Q: What does SevenNet-l3i5 (machine-learned potential) give for the Co-Pd compound CoPd (Pmma) (+3% (001) biaxial strain)?
A: The cell volume per atom is 13.9 A^3/atom.

Q: What does HSE06 hybrid DFT give for Sr2NCl (Fd-3m)?
A: The cell volume per atom is 22.9 A^3/atom.
As measured, Sr2NCl (R-3m) has a volume of 22.81 Å³/atom (diffraction).

Q: What does r2SCAN meta-GGA give for the Ba-Li-Mg compound Ba3LiMg4 (P4/mmm)?
A: The cell volume per atom is 36.6 A^3/atom.

Q: What does DFT (PBEsol) give for Cu2ZnSnS3Se (Cc) (+3% biaxial strain in the (001) plane)?
A: The cell volume per atom is 20.9 A^3/atom.

Q: What does rVV10 give for Sn4H6Cl10Ge4 (P-1)?
A: The cell volume per atom is 24.0 A^3/atom.

Task: estimate the SevenNet-l3i5+D3(BJ) (machine-learned potential) result for the rubidium magnesium cadmium fluoride Rb2MgCdF6 (Fm-3m) (-2% (001) biaxial strain).
Answer: cell volume per atom 15.1 A^3/atom

Q: What does HSE06+D3 give for C2HgN2Se2 (C2/m) (at 2 GPa)?
A: The cell volume per atom is 20.0 A^3/atom.

Task: estimate the r2SCAN+rVV10 result for CrIBr2 (C2) (spins alternating (100) planes).
Answer: cell volume per atom 29.7 A^3/atom

Q: What does r2SCAN+D3(BJ)-ATM+SOC give for ordered Si1.5Sn0.5C (P3m1) (-0.75% (0001) biaxial strain)?
A: The cell volume per atom is 14.9 A^3/atom.

Q: What does rVV10 give for C3H3BrN2O3 (P21/m) (-1% biaxial strain in the (001) plane)?
A: The cell volume per atom is 11.5 A^3/atom.

Q: What does HSE06 hybrid DFT give for the Nb-Al compound Nb4Al3 (P6/mmm)?
A: The cell volume per atom is 16.5 A^3/atom.

Q: What does r2SCAN meta-GGA give for Cu6Ga2BiSb (P-6m2)?
A: The cell volume per atom is 16.8 A^3/atom.

Task: estimate the optPBE-vdW result for the beryllium mercury telluride BeHg4Te5 (I-4) (+1.6% (001) biaxial strain).
Answer: cell volume per atom 34.2 A^3/atom

Q: What does r2SCAN meta-GGA give for the barium indium oxide Ba3In2O6 (I4/mmm)?
A: The cell volume per atom is 17.4 A^3/atom.
In the lab, it shows a volume of 17.29 Å³/atom (diffraction).

Task: estimate the SevenNet-l3i5 (machine-learned potential) result for the strontium gold titanium selenide Sr2Au2TiSe5 (C2/m).
Answer: cell volume per atom 24.7 A^3/atom

Q: What does HSE06 hybrid DFT give for Ag2HgBr2I2 (P1)?
A: The cell volume per atom is 36.7 A^3/atom.